Simulation summary

kesterite Cu2ZnSnSe4 in I-4 by HSE06 hybrid DFT (remark: doubtful) -> calculated widest band gap in the vicinity of the Fermi level 0.845 eV [experiment: band gap = 0.93 eV (tetragonal (kesterite or stannite), 300 K, spectroscopic ellipsometry)]
MgBeSn2P4 in I-4 by SevenNet-0 (machine-learned potential) -> mean atomic volume 23 Å³ per atom